Computed values

1T-ZrSe₂ (P3̄m1, No. 164), external pressure of 0.5 GPa; r2SCAN+D3(BJ); calculated E_g: 0.5 eV; vs measured: ZrSe2 (1T, P-3m1) at ambient pressure: band gap 1.2 eV
Co₂Ge (Pnma, No. 62), ferromagnetic order; DFT-LDA; calculated E_g: 0.0 eV; vs measured: Co2Ge (hexagonal, P63/mmc): band gap 0 eV (metallic, no gap)
HfVSb (I4/mmm); HSE06 hybrid DFT; calculated E_g: 0.0 eV
ZrNbO4 (R-3m); WC; calculated E_g: 0.0 eV
SnSe2 (R-3m); HSE06+D3(BJ); calculated E_g: 1.0 eV; vs measured: SnSe2 (P-3m1): band gap 1.31 eV (indirect absorption edge at 5-300 K)
In₅GaAs₃Sb₃ (Pmm2, No. 25), uniaxial [100] strain of +3.6%, laterally clamped; r2SCAN0; calculated E_g: 0.9 eV
CaSbAsO₆ (P312, No. 149); HSE12; calculated E_g: 5.6 eV
Y2Pt5Si2 (P4/mmm); HSE06 hybrid DFT; calculated E_g: 0.0 eV
GaInNa₂S₄ (Amm2, No. 38); sX-LDA; calculated E_g: 2.1 eV
GaInB₂As₄ (P1, No. 1); HSE06 hybrid DFT; calculated E_g: 0.9 eV
La₂RbTlO₄ (P6̄m2, No. 187); GW (G0W0@r2SCAN); calculated E_g: 3.1 eV
FeUS₃ (Cmcm, No. 63), under uniaxial strain of +0.8% in the [001] direction; r2SCAN meta-GGA (remark: doubtful: the cell isn't fully relaxed); calculated E_g: 0.0 eV
PdGe₂ (Cmce, No. 64), under uniaxial strain of +4.5% in the [001] direction; r2SCAN meta-GGA; calculated E_g: 0.0 eV
In₂NiIr₂CrTi₂ (P4̄m2, No. 115); DFT (PBEsol); calculated E_g: 0.0 eV
Ta2W3Ru4 (P-3m1); PBEsol+DMFT; calculated E_g: 0.0 eV
Li4OBr2 (I4/mmm), +2% biaxial strain in the (110) plane; r2SCAN meta-GGA; calculated E_g: 5.3 eV
C4H9PO4Se (Pc); r2SCAN+rVV10; calculated E_g: 4.0 eV
CsGeBiI₆ (P312, No. 149); r2SCAN meta-GGA; calculated E_g: 2.7 eV
Sn₃TeSeS₄, nanosheet; r2SCAN meta-GGA; calculated E_g: 1.3 eV
RuFe2AlC (P4/mmm), spins 120° spiral; DFT (PBEsol); calculated E_g: 0.0 eV
Sc2SeTe2 (R3m), +2.4% biaxial strain in the (0001) plane; HSE06 hybrid DFT; calculated E_g: 1.2 eV
In2PbZrO6 (R3); GW (G0W0@r2SCAN); calculated E_g: 3.8 eV
Al₂ZnGeO₆ (P3̄m1, No. 164); HSE06+D3(BJ); calculated E_g: 0.6 eV
TaHfS₃Te (P3m1, No. 156); HSE06 hybrid DFT; calculated E_g: 0.0 eV
Cd4Se3Te (Cm), +1.2% biaxial strain in the (100) plane; DFT (PBEsol); calculated E_g: 0.3 eV
MnGeF4 (C2/c); HSE06 hybrid DFT; calculated E_g: 4.4 eV
MgZrZn (P4/nmm), on the lattice of MgZrAg; DFT-LDA; calculated E_g: 0.0 eV
Cd₃SbI₃ (Pm, No. 6); HSE12; calculated E_g: 1.8 eV
Ga3Se2S (P3m1), at 8 GPa; r2SCAN+D3(BJ); calculated E_g: 1.0 eV
Mn₂YC₂ (I4/mmm, No. 139), opposite spins on successive (100) layers; DFT-LDA; calculated E_g: 0.0 eV
Co₄Ta₃Ge₄ (Immm, No. 71); optB86b-vdW; calculated E_g: 0.0 eV
Ir2GeB2 (I4/mmm); HSE06 hybrid DFT; calculated E_g: 0.0 eV